Computed values

| Crystal | Symmetry | System | Functional | Result | observed |
|---|---|---|---|---|---|
| ZnGeTeO6 | P321 | - | r2SCAN | volume 10.5 Å³/atom | - |
| Si10Ta2W3 | I4/mmm, No. 139 | (103) facet | r2SCAN | surface energy 2.48 J/m2 | - |
| As4CdGa6Se4 | P-42m, No. 111 | - | DD-r²SCANH with spin-orbit coupling | calculated band gap 1.57 eV | - |
| O13Ti5W | P-1, No. 2 | - | HSE06 | formation energy -2.93 eV/atom | - |
| MnIrSn | Cmcm | - | r2SCAN | largest atomic moment 3.97 μB; magnetisation 0.00 T; size of the spin polarisation at Fermi level 0.00 %; lead of parallel spins over the best other order -65 meV per magnetic atom | - |
| wurtzite-derived N2TiZn | - | - | HSE06 | calculated band gap 3.54 eV | - |
| BaO6P2 | P-31m, No. 162 | - | r2SCAN | volume 11.8 Å³/atom | BaO6P2 (P212121): volume 13.95 Å³/atom (293 K, diffraction) |
| K3TaNb2O6(BO3)2 | Cm | - | r2SCAN | net magnetic moment 0.00 μB/atom | - |